First-principles data

InTeCl (P63mc) by PBE0@PBE => computed band gap 1.92 eV
Nd2CuO4 (I4/mmm), under uniaxial strain of +3% in the [100] direction by PBEsol => computed band gap 0.00 eV
In4PAs2Sb (Cm), (001) plane strained biaxially by -2.25% by HSE03 (remark: doubtful: the step to a band edge, which was taken from another method's bands, may not hold here) => computed band gap 0.00 eV
Y3Sc2GaN6 (P3m1), (11-20) plane strained biaxially by +1.6% by HSE06 => computed band gap 1.24 eV
SrPbTi2O6 (P4/mmm), (001) plane strained biaxially by +1.2% by HSE06 => computed band gap 3.25 eV; vs observed: Pb0.5Sr0.5TiO3 (alloy): optical gap 3.55 eV (film)
Sn2GeSiO8 (Imm2), (001) plane strained biaxially by -3.6% by r2SCAN => computed band gap 2.31 eV
InGaN2 (P3m1) by PBE0 => computed band gap 1.83 eV; vs observed: In0.5Ga0.5N (alloy, wurtzite, P63mc): band gap 1.75 eV (film, 295 K, optical absorption)
ScYO3 (P3m1) by LDA => computed band gap 3.58 eV; vs observed: ScYO3 (phase not stated): band gap 5.8 eV (film, co-sputtered on Ge)
Al2AsSb (F-43m), (001) plane strained biaxially by -1.5% by HSE06@PBE => computed band gap 1.13 eV
AlTaO4 (Cmc21), (001) plane strained biaxially by +2.25% by PBE => computed band gap 2.72 eV
PdPtTe2 (P-3m1), under an applied pressure of 1 GPa by r2SCAN => computed band gap 0.00 eV
In3GaN4 (Pm) by HSE06 => computed band gap 1.07 eV
CdN2 (Pna21) by PBEsol => computed band gap 0.70 eV
NbTaN2 (Imm2) by HSEsol => computed band gap 0.00 eV
GaN (R-3m) by PBE0@PBE => computed band gap 2.37 eV; vs observed: GaN (hexagonal, P63mc): band gap 3.44 eV (298 K)
Ge2SeTe (Cm), Cm chemical order, 50% hetero-pairs by PBEsol => computed band gap 0.40 eV